monoclinic Ga₂S₃ (Cc) by vdW-DF2 (remark: without LO-TO splitting) => highest phonon wavenumber at q = 0 (without LO–TO splitting) 350 cm-1 [expt.: highest zone-centre phonon 407 cm⁻¹ (powder, Raman scattering)]
LiBa₄Ga₅Se₁₂ (P4̄2₁c), at the r2SCAN+rVV10 geometry by G0W0 from r2SCAN, plus r2SCAN's shift by spin-orbit coupling => calculated electronic band gap 3.35 eV
wolframite-type MgWO₄ by r2SCAN => V/N 10.9 Å^3/atom [expt.: volume 10.98 Å³/atom (diffraction)]
TiAl3-type TaPd₃ by r2SCAN => binding energy per atom relative to free atoms 5.55 eV per atom
FeGe(OH)₆ (P1) by PBEsol => local spin moment on Fe 3.39 μB
CrB-type ScSi by HSEsol => E_form -0.92 eV per atom
CaFe₄Sb₁₂ skutterudite by PBEsol => lattice parameter a 9.063 angstrom [expt.: a = 9.171 Å (skutterudite)]
hcp Gd (P6₃/mmc) by vdW-DF3-opt2 => V/N 31.4 Å^3/atom [expt.: volume 33.10 Å³/atom (diffraction)]
MnGa₄ (Im3̄m) by HSE06+D3 => Θ_D 410 K [expt.: Debye temperature 389 K (cubic PtHg4 type, calorimetric, relaxation calorimetry)]
AgAlTe2 (I-42d) by PBEsol => calculated electronic band gap 1.10 eV [expt.: band gap 2.35 eV]
HgCr2Se4 (Fd-3m) by optB86b-vdW => local spin moment on Cr 2.85 μB [expt.: ordered moment 3 μB (for Cr, 2 K, saturation magnetization per Cr ion)]
β-AgI by SCAN => bulk modulus K 29 GPa [expt.: bulk modulus 24 GPa (295 K)]
rock-salt BaS (Fm3̄m) by r2SCANh (remark: of the electrons alone, at long wavelengths) => index of refraction (n) 2.06, Δn 0.000 [expt.: refractive index 2.075 (long-wavelength limit, n infinity)]
GdIr2 (Fd-3m) by BLYP => E_form -0.89 eV per atom [expt.: formation enthalpy -210 kJ/mol, or -0.71 eV/atom (powder, direct synthesis calorimetry)]
BaSm₂ZnO₅ (Pnma) by revPBE (remark: 4f levels left out) => calculated electronic band gap 3.04 eV
rock-salt HfN (Fm-3m) by r2SCANh => Θ_D 512 K [expt.: Debye temperature 291 K (NaCl type, 298 K, diffraction, X-ray Debye-Waller factors)]
HoAu2 (I4/mmm) by rev-vdW-DF2 => V/N 20.4 Å^3/atom [expt.: volume 20.15 Å³/atom (diffraction)]
Tl2Hg3Se4 (C2/c), on the r2SCAN+rVV10 structure by PBE0 => calculated electronic band gap 2.39 eV [expt.: optical gap 1.57 eV (at an unstated temperature)]
ZnCr₂O₄ (Fd3̄m) by revPBE+D3 => V/N 10.4 Å^3/atom [expt.: volume 10.32 Å³/atom (298 K, diffraction)]
Ca₂CuO₃ (Immm) by revPBE => local spin moment on Cu 0.28 μB [expt.: ordered moment 0.09 μB (quasi one-dimensional corner-sharing Cu-O chain structure, single crystal, for Cu, zero-field muon spin relaxation)]
Ba₅In₄Te₄S₇ (Imm2) by BLYP => E_form -1.39 eV per atom
rock-salt RbI (Fm-3m) by HSE06+D3 => ε_∞ 2.74 [expt.: electronic permittivity 2.59 (rocksalt, long-wavelength electronic)]
K2Au2SnS4 (P-1) by r2SCAN+rVV10, corrected for spin-orbit coupling => E_form -0.77 eV per atom
CaGa₂O₄ (Pna2₁) by r2SCAN+D3 => E_form -2.49 eV per atom
hcp Cd by SCAN => bulk modulus K 53 GPa [expt.: bulk modulus 46.74 GPa (hexagonal close-packed)]
alpha-Ge by RPBE => longitudinal sound velocity 4.80 km/s, transverse sound velocity 2.99 km/s, Θ_D 336 K [expt.: longitudinal speed of sound 5400 m/s, or 5.4 km/s (low frequency), transverse speed of sound 3.1 km/s (293 K), Debye temperature 374 K (pure)]
URu₂Si₂ (I4/mmm) by PBE0 (remark: the same as without the splitting, since it is a metal in PBE0) => highest zone-center phonon frequency with LO-TO splitting 422 cm-1
monoclinic KClO3 (P21/m) by MS2 => V/N 17.5 Å^3/atom [expt.: volume 17.05 Å³/atom (diffraction)]
Rb₅Li₆B₁₁O₂₂ (C2) by vdW-DF2 => V/N 12.9 Å^3/atom [expt.: volume 12.34 Å³/atom (153 K, diffraction)]
farringtonite Mg₃(PO₄)₂ (P2₁/c) by PBE => V/N 12.7 Å^3/atom [expt.: volume 10.99 Å³/atom (diffraction)]
rock-salt YS (Fm-3m) by HSE06 => V/N 20.9 Å^3/atom [expt.: volume 20.65 Å³/atom (diffraction)]
RbCuZrSe3 (Cmcm), on the r2SCAN+rVV10 structure by TASK => calculated E_g^dir 0.87 eV [expt.: band gap 0.95 eV (diffuse reflectance)]